We ran r²SCAN on trigonal KRhIO<sub>6</sub> [P312] and found that its field gradient Vzz (K) is -2.46 ×10²¹ V/m², its field gradient's asymmetry (K) is 0.12, its quadrupole coupling size (K) is 3.59 MHz, its highest NQR line (K) is 1.80 MHz, its field gradient Vzz (Rh) is -16.9 ×10²¹ V/m² and its field gradient's asymmetry (Rh) is 0.31.

When triclinic CdInGaTeSe<sub>3</sub> [P1] is calculated with r2SCAN+rVV10, the mean Bader basin volume (Cd) is 22.5 Å³, the mean Bader basin volume (In) is 21.9 Å³, the mean Bader basin volume (Ga) is 15.5 Å³, the mean Bader basin volume (Te) is 40.6 Å³ and the mean Bader basin volume (Se) is 34.3 Å³.

When triclinic YPSe<sub>2</sub>S<sub>2</sub> [P-1] is calculated with r2SCAN+rVV10, the theoretical band gap is 1.63 eV.

When orthorhombic MoPd<sub>6</sub>Pt [Amm2] is calculated with r²SCAN, the volume is 14.9 Å³/atom.

We ran r²SCAN on cubic Cr<sub>3</sub>Al [Pm-3n] and found that its electrons per atom (filled shells, Cr 3d) is 5.0, its band centre from the Fermi level (filled shells, Cr 3d) is -2.52 eV, its electrons per atom (filled shells, Al 3p) is 2.6 and its band centre from the Fermi level (filled shells, Al 3p) is -3.32 eV.

We ran r²SCAN on monoclinic Pd<sub>2</sub>Cu<sub>6</sub>Ge [C2/m] and found that its interband ε2 (3 eV) is 10 and its interband ε2 (5 eV) is 5.4.

When cattierite (cobalt disulfide) is calculated with r²SCAN, the magnetisation is 0.28 T and the spin polarisation at Fermi level is 100 %. In the lab, it shows a saturation moment per atom of 0.3 μB (cubic pyrite).

We ran r²SCAN on LaMn2C2 [I4/mmm] and found that its elastic constant (C11) is 246 GPa, its elastic constant (C12) is 132 GPa, its elastic constant (C13) is 80.8 GPa, its elastic constant (C33) is 227 GPa, its elastic constant (C44) is 53.3 GPa and its elastic constant (C66) is 161 GPa.

When trigonal ZrFe<sub>2</sub>P<sub>2</sub> [P-3m1] is calculated with r²SCAN, the resistivity times mean free path along worst axis is 19.9 ×10⁻¹⁶ Ω m².

We ran r²SCAN on Ra2EuRhO6 [Fm-3m] and found that its sizes of spin moments (with spin-orbit coupling, Eu) is 5.98 μB, its sizes of spin moments (with spin-orbit coupling, Rh) is 0.93 μB, its sizes of spin moments (with spin-orbit coupling, O) is 0.17 μB and its net spin moment (with spin-orbit coupling) is 3.99 μB per formula unit.

We ran HSE on C7H3CdNO4 [P21/c, no. 14] and found that its theoretical band gap is 4.47 eV.

When Ba3AlS4Br [Pnma] is calculated with r2SCAN+rVV10, the mean Bader charge (Ba) is 1.51 e, the mean Bader charge (Al) is 2.35 e, the mean Bader charge (S) is -1.52 e and the mean Bader charge (Br) is -0.80 e.